Computed values

DFT-r2SCAN gives Li2CeCu2S4 [C2/m] an electrons per atom (filled shells, Ce 5d) of 2.3, an electrons per atom (filled shells, Ce 4f) of 1.0, a band centre from the valence band top (filled shells, Ce 4f) of -1.23 eV, an electrons per atom (filled shells, Cu 3d) of 9.7, a band centre from the valence band top (filled shells, Cu 3d) of -2.15 eV and an electrons per atom (filled shells, S 3p) of 4.8.

DFT-r2SCAN gives hexagonal Ir$_2$HfBa$_3$O$_9$ [P6$_3$/mmc, No. 194] an interband ε2 (0.5 eV) of 1.1, an interband ε2 (0.75 eV) of 2.1, an interband ε2 (1 eV) of 3.9, an interband ε2 (1.25 eV) of 3.4, an interband ε2 (1.5 eV) of 1.5 and an interband ε2 (2 eV) of 4.0.

DFT-r2SCAN predicts that tetragonal AlCr$_2$Si$_3$ [P4mm, No. 99] has a nearest neighbours (Cr–Si) of 2.45 Å, a nearest neighbours (Si–Si) of 2.47 Å and a nearest neighbours (Al–Si) of 2.53 Å.

DFT-r2SCAN predicts that orthorhombic In$_4$Rh$_2$La [Pnma, No. 62] has an electrons per atom (filled shells, In 5s) of 1.1, a band centre from the Fermi level (filled shells, In 5s) of -5.61 eV, an electrons per atom (filled shells, In 5p) of 1.9 and a band centre from the Fermi level (filled shells, In 5p) of -2.80 eV.

r²SCAN shifted to the HSE06 gap predicts that monoclinic TaAm$_3$O$_6$ [P2$_1$/c, No. 14] has a refractive index at 589 nm (along b) of 2.44, a refractive index at 589 nm (perpendicular to the ab plane) of 2.57 and a refractive index at 589 nm (along a) of 3.12.

r²SCAN+rVV10 gives RbNaCa2Cl6 [R3] an electron mass (in the ab plane) of 0.45 m_e and an electron mass (along c) of 0.49 m_e.

DFT-r2SCAN gives monoclinic Sr$_6$ON$_2$F$_3$ [C2/m, No. 12] an electrons outside the atoms per formula unit of 0.25.

r²SCAN shifted to the HSE06 gap gives orthorhombic SrSiO$_3$ [P2$_1$2$_1$2$_1$, No. 19] a refractive index at 589 nm (along a) of 1.65, a refractive index at 589 nm (along b) of 1.65 and a refractive index at 589 nm (along c) of 1.66. When SrSiO3 (C2/c) is measured, the refractive index is 1.599 (at 589 nm, in the basal plane) and the refractive index is 1.637 (at 589 nm, along c).

DFT-r2SCAN gives orthorhombic PdRhCo$_3$ [Cmcm, No. 63] a volume of 12.5 Å³/atom.

r²SCAN+rVV10 gives Rb2LiNbS4 [Fddd] a nearest neighbours (Nb–S) of 2.28 Å, a nearest neighbours (Li–S) of 2.39 Å and a nearest neighbours (Rb–S) of 3.49 Å.

DFT-r2SCAN gives the 121Sb Mössbauer spectrum of trigonal RbSbAs$_2$O$_8$ [P$\bar{3}$, No. 147] an isomer shift against InSb (Sb) of 8.78 mm/s, a quadrupole coupling (Sb) of 0.61 mm/s, a field gradient Vzz (Sb) of -1.40 ×10²¹ V/m² and a field gradient's asymmetry (Sb) of 0.00.

DFT-r2SCAN gives monoclinic AuPt$_4$La$_7$ [Cm, No. 8] a states at the Fermi level per eV per atom of its element (La 5d) of 0.93, a states at the Fermi level per eV per atom of its element (La 4f) of 0.099, a states at the Fermi level per eV per atom of its element (Pt 5d) of 0.085 and a states at the Fermi level per eV per atom of its element (Au 5d) of 0.056.

r²SCAN+rVV10 predicts that rhombohedral As$_{16}$Te$_3$ [R$\bar{3}$m, No. 166] has an energy of formation of 0.03 eV/atom.

r²SCAN+rVV10 predicts that triclinic C$_{15}$H$_{16}$BrNO$_5$ [P$\bar{1}$, No. 2] has a distance to the next valence band of 0.22 eV.

r²SCAN+U predicts that tetragonal InGeMoO$_6$ [P4$_2$nm, No. 102] has an energy of formation of -1.91 eV/atom.

DFT-r2SCAN gives ScMg5Pt6 [Cmmm] a width of hyperbolic range of 0.00 eV and a mean interband ε2 from 800 to 2500 nm of 36.

DFT-r2SCAN gives Sc3Ni2CuZn3 [P-62m] (remark: metallic, and in good metals electrons carry most of the heat) a bulk over shear modulus of 3.45, a longitudinal sound speed of 4.96 km/s, a transverse sound speed of 2.27 km/s, a mean sound speed of 2.55 km/s, a Debye temperature of 305 K and a minimum lattice thermal conductivity of 0.85 W/(m K).

r²SCAN shifted to the HSE06 gap predicts that triclinic Rb$_2$B$_4$O$_5$(OH)$_4$·H$_2$O [P$\bar{1}$, No. 2] has a refractive index at long wavelengths of 1.51, an electronic permittivity of 2.28, a refractive index at 589 nm of 1.52, a birefringence at long wavelengths of 0.042, a birefringence at 589 nm of 0.043 and a Abbe number of 88.

DFT-r2SCAN gives Cs3NpF6 [C2/m] a distance to the next valence band of its spin of 0.17 eV.

DFT-r2SCAN gives rhombohedral TcSc$_3$Na$_4$O$_8$ [R$\bar{3}$m, No. 166] a distance to the next valence band of its spin of 0.71 eV.

DFT-r2SCAN predicts that cubic Ga$_{12}$IrLa$_4$ [Im$\bar{3}$m, No. 229] has an interband ε2 (0.5 eV) of 87, an interband ε2 (0.75 eV) of 54, an interband ε2 (1 eV) of 33, an interband ε2 (1.25 eV) of 48, an interband ε2 (1.5 eV) of 35 and an interband ε2 (2 eV) of 28.

DFT-r2SCAN gives tetragonal In$_3$RhTi$_{12}$ [P4/mmm, No. 123] an energy of formation of -0.23 eV/atom.

DFT-r2SCAN gives tetragonal Al$_6$VHf [P4/mmm, No. 123] a plasma frequency of 2.76 eV, a rms Fermi velocity of 4.24 ×10⁵ m/s, a resistivity times mean free path of 29.4 ×10⁻¹⁶ Ω m², a lowest plasma frequency of 2.19 eV, a highest plasma frequency of 3.01 eV and a resistivity times mean free path along best axis of 25.8 ×10⁻¹⁶ Ω m².

DFT-r2SCAN gives tetragonal AuCu$_2$Ti$_2$ [P4/mbm, No. 127] an energy of formation of -0.19 eV/atom.

DFT-r2SCAN gives orthorhombic Pt$_5$Pd$_6$Hf [Immm, No. 71] a nearest neighbours (Pt–Pt) of 2.74 Å, a nearest neighbours (Hf–Pd) of 2.77 Å, a nearest neighbours (Pd–Pd) of 2.77 Å and a nearest neighbours (Pd–Pt) of 2.77 Å.

r²SCAN+rVV10 predicts that rhombohedral SrBaAsCl [R3m, No. 160] has a mean electron mass of 0.47 m_e.

r²SCAN+rVV10 gives RbTl2NpCl8 [P2/m] a states at Fermi level with spin-orbit coupling of 0.18 per eV per atom.

r²SCAN+rVV10 gives the 121Sb Mössbauer spectrum of cubic SnY$_4$Sb$_3$ [Pm$\bar{3}$m, No. 221] an isomer shift against InSb (Sb) of 1.33 mm/s, a quadrupole coupling (Sb) of 0.78 mm/s, a field gradient Vzz (Sb) of -1.77 ×10²¹ V/m² and a field gradient's asymmetry (Sb) of 0.00.

DFT-r2SCAN gives tetragonal SnMgLa [P4/nmm, No. 129] an interband ε2 (3 eV) of 18 and an interband ε2 (5 eV) of 7.8.

r²SCAN+U gives FeTaO4 [Cmm2] an energy above hull of 17 meV/atom, a density of 7.47 g/cm³ and a formation energy with spin-orbit coupling of -2.572 eV/atom.

DFT-r2SCAN gives trigonal Rb$_2$W$_3$O$_{12}$Te [P31c, No. 159] a volume of 15.7 Å³/atom. Experiment gives it a volume of 15.46 Å³/atom (diffraction).

DFT-r2SCAN gives LaAuOSe [P4bm] a hole mass (in the ab plane) of 0.59 m_e and a hole mass (along c) of 1.7 m_e.